Simulation summary

Q: What does PET-OMAD-S (machine-learned potential) give for TaW4CN4 (space group P-6m2, No. 187) ((0001) biaxial strain, ε = +2%)?
A: The average volume per atom is 10.5 Å^3/atom.

Q: What does Stillinger-Weber (force field) give for Hg5SSe4 (space group R3m, No. 160) (+2% uniaxial deformation along [0001])?
A: The average volume per atom is 27.7 Å^3/atom.

Task: estimate the DFT (PBEsol) result for Ni5Ge3 (space group C2/c, No. 15) (P = 10 GPa).
Answer: average volume per atom 11.4 Å^3/atom

Q: What does DFT (PBEsol) give for Sr2ZrSnO6 (space group P4mm, No. 99)?
A: The average volume per atom is 13.7 Å^3/atom.

Q: What does MACE-MPA-0 (machine-learned potential) give for Cd4Zn2SSe5 (space group P3m1) (-1% biaxial strain in the (0001) plane)?
A: The average volume per atom is 27.0 Å^3/atom.

Task: estimate the PET-OMAD-S (machine-learned potential) result for SnSi4Ge5 (space group Cm, No. 8) (+1.6% uniaxial deformation along [001]).
Answer: average volume per atom 22.7 Å^3/atom

Task: estimate the Stillinger-Weber (force field) result for Cd2Zn3Se4Te (space group Imm2, No. 44).
Answer: average volume per atom 25.7 Å^3/atom

Task: estimate the rev-vdW-DF2 result for AlB5As6 (space group Amm2, No. 38).
Answer: average volume per atom 19.4 Å^3/atom

Task: estimate the r2SCAN meta-GGA result for SrCaHf2O6 (space group I-42m, No. 121).
Answer: average volume per atom 13.2 Å^3/atom

Q: What does DFT (PBEsol) give for Cu2InScO4 (space group P-3m1)?
A: The average volume per atom is 13.0 Å^3/atom.

Task: estimate the DFT (PBE) result for RbCaInP2 (space group P-4m2, No. 115).
Answer: average volume per atom 35.4 Å^3/atom

Experimentally, AlAs (F-43m) has a volume of 22.67 Å³/atom (diffraction).
Q: What does revTPSS give for wurtzite AlAs (space group P63mc, No. 186)?
A: The average volume per atom is 23.0 Å^3/atom.

Task: estimate the DFT (PBEsol) result for MgSnP2C2 (space group Pmm2).
Answer: average volume per atom 18.8 Å^3/atom

Q: What does DFT (PBEsol) give for Pt4GeSi3 (space group Pm, No. 6)?
A: The average volume per atom is 15.2 Å^3/atom.

Task: estimate the MACE-MPA-0 (machine-learned potential) result for Cd3Ga2O6 (space group R3m) (+3% uniaxial strain along [11-20]).
Answer: average volume per atom 13.8 Å^3/atom

Q: What does PET-OMat-S+D3(BJ) (machine-learned potential) give for W3MoS8 (space group P-6m2, No. 187) ((0001) biaxial strain, ε = +2.4%)?
A: The average volume per atom is 18.3 Å^3/atom.